{"compound": "SRO327 (Sr3Ru2O7)", "space_group": "I4/mmm", "system": "-0.75% axial strain in the [110] direction", "experimental value": "unstrained Sr3Ru2O7 (I4/mmm): volume 12.96 Å³/atom (diffraction)", "method": "SevenNet-l3i5 (machine-learned potential)", "atomic volume [Å³ per atom]": 14}
{"compound": "beta-GaAlO3", "method": "DFT-LDA", "atomic volume [Å³ per atom]": 10}
{"compound": "Rb5KCo2O5", "space_group": "Cm", "method": "r²SCAN", "magnetic moment [μB/atom]": 0.0}
{"compound": "Zr3Sn3N8", "space_group": "R-3m", "system": "at the lattice parameters of Zr3Ge3N8", "method": "HSE06@PBE", "calculated band gap [eV]": 3.1}
{"compound": "Nb3Mo3PtAl", "space_group": "Pmm2", "system": "-2% axial strain in the [100] direction", "method": "GGA-PBEsol", "atomic volume [Å³ per atom]": 16}
{"compound": "HfSi2O6", "space_group": "C222", "method": "GGA-PBEsol", "crystallographic density D_x [g/cc]": 3.547, "mean nearest-neighbor separation [Å]": 1.665, "lattice parameter a [Å]": 5.213, "b [Å]": 9.878, "c-axis length [Å]": 6.012, "average distance from the Hf site to its 4 nearest neighbors [Å]": 1.940}
{"compound": "SnPbO3", "space_group": "Amm2", "system": "(001) in-plane biaxial strain of -1.2%", "experimental value": "unstrained SnPbO3 (Fd-3m): volume 15.39 Å³/atom (diffraction)", "method": "DFT-LDA", "atomic volume [Å³ per atom]": 13}
{"compound": "PrBiTe2Cl2", "space_group": "P4mm", "system": "+0.5% uniaxial strain along [110]", "method": "PBE+D3(BJ)", "remark": "doubtful: the cells may be in different spin or electronic states, so their differences needn't come from the stated change", "energy relative to the unstrained structure [meV atom⁻¹]": -20.35, "σ_uniaxial (tensile > 0) [GPa]": 0.515}
{"compound": "ordered Ni2Ge0.5Si0.5", "space_group": "Pmmn", "system": "-0.8% axial strain in the [010] direction", "method": "GGA-PBE", "lattice parameter a [Å]": 3.974, "b [Å]": 5.002, "c-axis length [Å]": 6.904, "crystallographic density D_x [g/cc]": 8.117, "mean nearest-neighbor separation [Å]": 2.354, "smallest first-neighbour distance of nickel [Å]": 2.268}
{"compound": "rutile (titanium(IV) oxide)", "system": "(110) in-plane biaxial strain of -3%", "method": "DFT-LDA", "energy relative to the unstrained structure [meV atom⁻¹]": 41.43, "average in-plane stress (tensile positive) [GPa]": -22.80}
{"compound": "tantalum(IV) carbide (TaC)", "space_group": "P6_3/mmc", "method": "CHGNet 0.3.0 (machine-learned potential)", "remark": "without LO-TO splitting", "ω_max(Γ) [cm^-1]": 443}
{"compound": "perovskite-type LaRh3B", "method": "revPBE", "D(E) averaged from about 0.2 eV below to about 0.2 eV above E_F [states/eV per atom]": 0.779}
{"compound": "ThAl4C4", "space_group": "I4/m", "method": "r²SCAN", "calculated minimum direct band gap [eV]": 0.591}
{"compound": "tetragonal platinous sulfide", "method": "PET-OMAD-S (machine-learned potential)", "frequency of the lowest Γ-point optical mode (negative values denote imaginary frequencies) [cm^-1]": 105.6}
{"compound": "WCrGe2Si2", "space_group": "Amm2", "system": "(100) in-plane biaxial strain of +2%", "method": "MACE-MPA-0 (machine-learned potential)", "atomic volume [Å³ per atom]": 14}
{"compound": "Cu2InGaO4", "space_group": "P2/m", "method": "revPBE+D3(BJ)", "atomic volume [Å³ per atom]": 13}